Computed values

tetragonal PdTi4 (I4/mmm) by GGA-PBEsol (remark: without LO-TO splitting) -> top zone-centre optical mode 296 1/cm
trigonal CdHg5Te6 (P3m1) by GGA-PBEsol (remark: without LO-TO splitting) -> top zone-centre optical mode 148 1/cm
Mg2AgGaTe4 (I-42m) by PET-OMAD-S (machine-learned potential) (remark: without LO-TO splitting) -> top zone-centre optical mode 257 1/cm
MoP (Fm-3m) by GGA-PBEsol (remark: without LO-TO splitting) -> top zone-centre optical mode 247 1/cm [experiment: MoP (P-6m2): highest zone-centre phonon = 409 cm⁻¹ (single crystal, Raman at room temperature)]
WGa2 (Cmcm) by r²SCAN (remark: without LO-TO splitting) -> top zone-centre optical mode 279 1/cm
tetragonal Ba4InMg (P4/mmm) by GGA-PBEsol (remark: without LO-TO splitting) -> top zone-centre optical mode 164 1/cm
L12 tantalum trialuminide by PET-OMAD-S (machine-learned potential) (remark: without LO-TO splitting) -> top zone-centre optical mode 320 1/cm
orthorhombic AlGa5N6 (Cmmm), -1% biaxial strain in the (001) plane by r²SCAN (remark: without LO-TO splitting) -> top zone-centre optical mode 676 1/cm
trigonal AlF9Sc2 (P-3m1), -2.4% biaxial strain in the (0001) plane by r2SCAN+D3(BJ)-ATM (remark: without LO-TO splitting) -> top zone-centre optical mode 728 1/cm
trigonal AgF6HfRb (P312), on the lattice of KAgHfF6 by r²SCAN (remark: without LO-TO splitting) -> top zone-centre optical mode 590 1/cm
rhombohedral AlIn6N7 (R3m) by GGA-PBEsol (remark: without LO-TO splitting) -> top zone-centre optical mode 734 1/cm
tetragonal MgPd3Zr2 (P4/mmm) by PET-OMat-S (machine-learned potential) (remark: without LO-TO splitting) -> top zone-centre optical mode 247 1/cm
trigonal FeV2 (P-3m1), on the lattice of V2Ru by HSE06 (remark: without LO-TO splitting) -> top zone-centre optical mode 291 1/cm
VWIrPt (Pmmm) by PET-OMat-S (machine-learned potential) (remark: without LO-TO splitting) -> top zone-centre optical mode 230 1/cm
rhombohedral Al2In2NSb3 (R3m) by GGA-PBEsol (remark: without LO-TO splitting) -> top zone-centre optical mode 684 1/cm
Cs2CaTe2 (Ibam) by GGA-PBEsol (remark: without LO-TO splitting) -> top zone-centre optical mode 239 1/cm